Calculations on an As-on-Se substitution in NaCl-type SrSe (on 1 of 16 sublattice sites) with r²SCAN yield a total spin moment m$_{s}$ of the cell of 0.999 μ_B and a max. atomic spin moment m$_{s}$ of 0.304 μ_B. With GGA-PBEsol, we obtain for a neutral Si monovacancy (site 4 of 6) in Si$_{6}$Ge$_{5}$Sn in P3m1, #156 (36-atom cell, chemical potentials of the pure elements) (remark: doubtful: it includes the strain energy of another functional's geometry) a defect formation energy of 2.3 eV. With PET-OMAD-S (machine-learned potential), we obtain for WMo4 in Fmmm a ΔH$_{f}$ of 0.0 eV per atom. With DFT-LDA, we obtain for a Br-on-S substitution in 2H-WS$_{2}$ in P6$_{3}$/mmc, #194 (on 1 of 16 sublattice sites) a theoretical largest energy gap near the Fermi level of 0.603 eV and a theoretical energy of the lowest unoccupied state relative to the highest occupied state of 0.000 eV. Experimentally, undoped WS2 (P63/mmc) has a band gap of 1.49 eV (scanning tunnelling spectroscopy). With GGA-PBEsol, we obtain for Pd$_{3}$Sb$_{4}$ in C2/m, #12 an electronic DOS in a window of about ±0.4 eV centered on the Fermi energy of 0.446 states/eV per atom. Calculations on a neutral Al-on-Ga antisite (site 1 of 6) in InGa6AlN8 in Cm (32-atom cell) with GGA-PBE yield a theoretical largest energy gap near the Fermi level of 1.447 eV and a theoretical energy of the lowest unoccupied state relative to the highest occupied state of 1.447 eV. With DFT-LDA, we obtain for a (11$\bar{2}$0)-oriented surface of ordered Ga$_{0.25}$Al$_{0.75}$P$_{0.75}$As$_{0.25}$ in R3m, #160 (9.7 Å thick film) a VBM depth below vacuum of 5.7 eV. Calculations on an Au-on-Tl substitution (site 2 of 3) in Tl$_{5}$Th$_{3}$ in Cmcm, #63 (on 1 of 20 sublattice sites) with GGA-PBEsol yield an energy of substitution of -0.7 eV.